| crystal | space group | theory | longitudinal speed of sound in a polycrystal [km/s] | transverse speed of sound in a polycrystal [km/s] | elastic Debye temperature [K] | experimental value |
|---|---|---|---|---|---|---|
| AsBaFZn | P4/nmm, No. 129 | GGA-PBEsol | 3.808 | 1.949 | 236.8 | Debye temperature = 292 K (polycrystal, calorimetric, T^3 term of the low-temperature specific heat) |
| Cd4AsPAt2 | I-4 | GGA-PBEsol | 2.829 | 1.300 | 135.9 | - |
| SrLaAgIn | F-43m | PET-OMAD-S (machine-learned potential) | 3.122 | 1.546 | 167.8 | - |
| Ba2Al3InSe4Te4 | Pm | GGA-PBEsol | 2.994 | 1.665 | 173.9 | - |
| P$_6$Re$_2$V$_3$W | P$\bar{3}$1m, No. 162 | GGA-PBEsol | 6.791 | 4.020 | 559.1 | - |
| As$_4$Ga$_3$In$_2$P | Cm, No. 8 | MACE-MPA-0 (machine-learned potential) | 4.369 | 2.341 | 264.6 | - |
| At$_3$Ca$_4$P$_3$Sr$_2$ | C2/m, No. 12 | GGA-PBEsol | 3.625 | 2.101 | 220.1 | - |
| YLuZnIn | I4/mmm | HSE | 3.877 | 2.252 | 257.9 | - |